DFT-PBE predicts that CaGa4O7 (C2/c) (+2% biaxial strain in the (001) plane) has a strain-induced change in total energy of 5.709 meV per atom and a mean biaxial stress (tension positive) of 3.143 GPa.

HSE06@PBE gives ordered Ge0.5Si0.5O2 (C2) a calculated E_g (direct) of 6.101 eV.

DFT-PBE gives Sr2In2AlPb (P3m1) (+1.2% uniaxial strain along [1-100]) a volume per atom of 30.8 Å3/atom.

SevenNet-l3i5 (machine-learned potential) gives TeGeO4 (Cmmm) a lowest zone-centre optic mode frequency (negative when imaginary) of 48.24 cm⁻¹.

revPBE predicts that tetragonal BaTiO3 (P4mm) (+2.4% uniaxial strain along [001]) has a volume per atom of 14.1 Å3/atom. Measurements on unstrained BaTiO3 (P4mm) find a volume of 12.86 Å³/atom (diffraction).

DFT-PBE predicts that Ta2O5 (I4/mmm) has a calculated E_g (direct) of 1.737 eV. When Ta2O5 (Amm2) is measured, the band gap is 4.0 eV (powder, diffuse reflectance).

MACE-MPA-0 (machine-learned potential) gives cubic CsHgCl3 (Pm-3m) (remark: without LO-TO splitting) an ω_max(Γ) of 187 cm⁻¹.

SevenNet-l3i5 (machine-learned potential) gives Gd2O3 (P-4m2) (remark: without LO-TO splitting) an ω_max(Γ) of 528 cm⁻¹. Measurements on Gd2O3 (Ia-3) find a highest zone-centre phonon of 569 cm⁻¹ (powder, Raman).

DFT-PBEsol gives CrSb (P63/mmc) (on the lattice of TiSb) a total magnetic moment per atom of 1.51 Bohr magnetons per atom.

DFT-PBEsol gives SnGeSiSe6 (P2) a formation energy of -0.09 eV/atom.

PBE+D3(BJ) predicts that MoReS2Se2 (P-6m2) (+1.2% biaxial strain in the (0001) plane) has a calculated band-gap energy of 0.00 eV.

SevenNet-0 (machine-learned potential) gives hexagonal Laves phase ZrOs2 (at 1.5 GPa) a volume per atom of 17.0 Å3/atom. In the lab, ZrOs2 (P63/mmc) at ambient pressure shows a volume of 16.57 Å³/atom (diffraction).

DFT-PBE gives Si2N2O (Cmc21) (+0.5% uniaxial strain along [001]) (remark: without LO-TO splitting) an ω_max(Γ) of 1042 cm⁻¹.

DFT-PBE predicts that V4FeAl (P4/mcc) has a volume per atom of 13.8 Å3/atom.

DFT-PBE predicts that FePtNi2 (Pmm2) has a total magnetic moment per atom of 1.16 Bohr magnetons per atom.

DFT-PBEsol predicts that Y3TaO7 (Cmcm) has a formation energy of -3.53 eV/atom.

PET-OMat-S (machine-learned potential) gives WSiC2 (P3m1) (P3m1 order with 38% unlike pairs) a formation energy of 0.25 eV/atom.

DFT-PBE predicts that MnMgOS (Cm) (on the lattice of MnFeOS) has a total magnetic moment per atom of 0.00 Bohr magnetons per atom.

MACE-MPA-0 (machine-learned potential) gives Au3Cu3Sn5In (P3m1) an elastic modulus C44 of 22.08 GPa, a Poisson's ratio (Voigt–Reuss–Hill average) of 0.383, a polycrystalline P-wave velocity of 3.116 km/s, a transverse acoustic velocity v_T in polycrystalline form of 1.355 km/s and a Debye characteristic temperature from elastic data of 163.6 K.

PET-MAD-S 1.6 (machine-learned potential) gives Ti2CuAl (Pmmm) a lowest zone-centre optic mode frequency (negative when imaginary) of 156.1 cm⁻¹.

PET-OMat-S (machine-learned potential) predicts that CuAu-ordered Ga0.5Al0.5N (-1% uniaxial strain along [001]) has a lowest zone-centre optic mode frequency (negative when imaginary) of 252.9 cm⁻¹.

HSE06@PBE predicts that AlH3 (Pnnm) (-4.5% biaxial strain in the (010) plane, other dimensions held) has a calculated band-gap energy of 4.44 eV. In experiments on unstrained AlH3 (R-3c), the optical gap is 3.72 eV (powder, UV-vis diffuse reflectance absorption edge).

PBE+D3(BJ) predicts that PbSnPSb (R3m) has a volume per atom of 35.9 Å3/atom.

PET-OMAD-S (machine-learned potential) gives Nb5C2N3 (Immm) (-1.2% biaxial strain in the (001) plane) a volume per atom of 10.6 Å3/atom.